First-principles data

| Compound | Symmetry | Case | Functional | Remark | Result | experiment |
|---|---|---|---|---|---|---|
| tetragonal CoCaGe | No. 129 | - | DFT (r2SCAN) | - | largest atomic moment 1.30 μB; magnetisation 0.00 T; size of the spin polarisation at Fermi level 0.00 %; lead of parallel spins over the best other order -52 meV per magnetic atom | - |
| tetragonal AgO | No. 131 | - | hybrid DFT (HSE06) | - | volume 14.6 Å³ per atom | AgO (C2/c): volume = 13.33 Å³/atom (diffraction) |
| marcasite-type RuAs2 | Pnnm | - | DFT (r2SCAN) | - | lattice thermal conductivity along a at 300 K by the Boltzmann equation in r2SCAN 33.49 W/(m K); lattice thermal conductivity along b at 300 K by the Boltzmann equation in r2SCAN 33.56 W/(m K); lattice thermal conductivity along c at 300 K by the Boltzmann equation in r2SCAN 36.75 W/(m K); free path beyond which half of the heat is carried at 300 K by the Boltzmann equation in r2SCAN 47.1 nm; mean lattice thermal conductivity with one isotope of each element at 300 K by the Boltzmann equation in r2SCAN 38.04 W/(m K); share of the heat-carrying phonons' scattering that is by four-phonon collisions at 300 K by the Boltzmann equation in r2SCAN 5.8 % | thermal conductivity = 16 W/(m K) (polycrystal, 295 K, laser flash) |
| monoclinic TaHfLaCa3O9 | No. 14 | - | DFT (r2SCAN) | - | energy of formation -3.49 eV per atom | - |
| orthorhombic GaMg2 | No. 62 | (013) slab | DFT (r2SCAN) | - | surface energy 0.74 J/m² | - |
| orthorhombic ScGeAsTe4 | No. 62 | temperature: 900, bands: hse06, carriers: holes, doping: 19 | perturbation theory (r2SCAN) | - | electronic permittivity, as AMSET was given it 22.0 | - |
| triclinic Sc9Lu4Si2S11 | No. 2 | - | DFT (r2SCAN) | - | computed band gap 0.00 eV | - |
| orthorhombic V3Ir2AlO12 | No. 44 | - | r2SCAN+U | - | volume 11.8 Å³ per atom | - |
| monoclinic BiYO4 | No. 13 | (111) slab | DFT (r2SCAN) | - | surface energy 1.01 J/m² | - |
| (NO2)SbF6 | Cmmm | - | r2SCAN+rVV10 | - | volume 12.9 Å³ per atom | - |
| triclinic Zr3Sm2O9 | No. 2 | - | hybrid DFT (HSE06) | 4f levels left out | computed band gap 5.26 eV | - |
| Sr8Ni7H24 | P-3m1 | - | DFT (r2SCAN) | - | largest atomic moment 0.69 μB; magnetisation 0.00 T; size of the spin polarisation at Fermi level 0.00 % | - |
| orthorhombic GaAuTe2 | No. 72 | (010) slab | DFT (r2SCAN) | - | surface energy 0.07 J/m² | - |
| hexagonal HfMg2N2 | No. 186 | - | r2SCAN+rVV10 | - | energy of formation -1.28 eV per atom | - |
| monoclinic NiCoFe2 | No. 10 | - | G₀W₀@PBEsol | - | lifetime of electrons at 2 eV by G0W0 from PBEsol 2.5 fs; inelastic mean free path of electrons at 2 eV by G0W0 from PBEsol 1.5 nm; inelastic mean free path of electrons at 5 eV by G0W0 from PBEsol 1.2 nm; lifetime of holes at 2 eV by G0W0 from PBEsol 3.8 fs; inelastic mean free path of holes at 2 eV by G0W0 from PBEsol 0.5 nm; ratio of majority to minority electrons' paths at 2 eV by G0W0 from PBEsol 17.1 | - |
| trigonal In5O2 | No. 164 | - | DFT (r2SCAN) | - | states at Fermi level 0.32 per eV per atom | - |
| monoclinic GaInCdGeN4 | No. 7 | - | DFT (r2SCAN) | - | computed least direct gap 1.09 eV | - |
| MgHf9Ga2Sb4 | I-42m | - | r2SCAN+rVV10 | - | volume 20.3 Å³ per atom | - |
| tetragonal Ni3Hg2SbO8 | No. 96 | temperature: 300 | Boltzmann equation in r2SCAN+U | without scattering by spins | mean lattice thermal conductivity at 300 K by the Boltzmann equation in r2SCAN+U 1.87 W/(m K); lattice thermal conductivity in its worst direction at 300 K by the Boltzmann equation in r2SCAN+U 1.80 W/(m K); ratio of the best direction's lattice thermal conductivity to the worst's at 300 K by the Boltzmann equation in r2SCAN+U 1.12 | - |
| DyZrSb | I4/mmm | - | r2SCAN+rVV10 | 4f moments left out; the magnetic order is undecided | largest atomic moment 0.04 μB; magnetisation 0.02 T; size of the spin polarisation at Fermi level 6 %; lead of parallel spins over the best other order 0.0 meV per magnetic atom | ordered moment = 4.6 μB (powder, for Dy, 2 K, neutron diffraction) |
| orthorhombic PbTlF3 | No. 62 | (001) slab | r2SCAN+rVV10 | - | ionization potential 5.26 eV | - |
| monoclinic SbTe2 | No. 12 | temperature: 900, bands: hse06, carriers: electrons, doping: 19 | strained cells' stresses (r2SCAN+rVV10) | - | longitudinal modulus, as AMSET was given it 39 GPa | - |
| tetragonal TiCoMg30O32 | No. 123 | - | r2SCAN+U | without scattering by spins | lattice thermal conductivity along a at 300 K by the Boltzmann equation in r2SCAN+U 25.96 W/(m K); lattice thermal conductivity along b at 300 K by the Boltzmann equation in r2SCAN+U 25.96 W/(m K); lattice thermal conductivity along c at 300 K by the Boltzmann equation in r2SCAN+U 27.32 W/(m K); lattice thermal conductivity in its best direction at 300 K by the Boltzmann equation in r2SCAN+U 27.32 W/(m K); mean lattice thermal conductivity with one isotope of each element at 300 K by the Boltzmann equation in r2SCAN+U 27.27 W/(m K) | - |
| tetragonal BeCaF4 | No. 88 | temperature: 300 | Boltzmann equation in the hybrid HSE06 | - | mean lattice thermal conductivity in HSE06 at 300 K 4.1 W/(m K); lattice thermal conductivity in its worst direction at 300 K by the Boltzmann equation in HSE06 3.00 W/(m K); ratio of the best direction's lattice thermal conductivity to the worst's at 300 K by the Boltzmann equation in HSE06 1.57; mean width of the phonons, as a share of their frequency, at 300 K by the Boltzmann equation in HSE06 2.31 %; share of the lattice thermal conductivity that is tunnelling between modes at 300 K by the Boltzmann equation in HSE06 10.77 % | - |
| monoclinic GaZnGeN3 | No. 9 | - | hybrid DFT (HSE06) | - | computed least direct gap 3.22 eV; computed band gap with spin-orbit coupling 3.22 eV; density 6.07 g/cm³; energy above competing phases 11 meV/atom | GaZnGeN3 (alloy, P63mc): band gap = 3.03 eV (diffuse reflectance) |
| triclinic Ti8Mg2N11 | No. 2 | - | DFT (r2SCAN) | - | computed band gap 0.00 eV | - |
| orthorhombic MgAg2Te2 | No. 43 | (011) slab | r2SCAN+rVV10 | - | surface energy 0.33 J/m² | - |
| triclinic Ag3NOF10 | No. 1 | (1-10) slab | r2SCAN+rVV10 | may be polar | surface energy 0.25 J/m² | - |
| ScHf2N3 | P-3m1 | - | DFT (r2SCAN) | - | net moment 0.00 μB per atom | - |
| tetragonal Mo2O | No. 141 | (105) slab | DFT (r2SCAN) | - | surface energy 1.99 J/m² | - |
| orthorhombic Ni3La3Si7 | No. 38 | (010) slab, non-spin-polarized | DFT (r2SCAN) | - | surface energy 1.27 J/m² | - |
| cubic InCd6Sb4I3 | No. 225 | - | r2SCAN+rVV10 | - | net moment 0.00 μB per atom | - |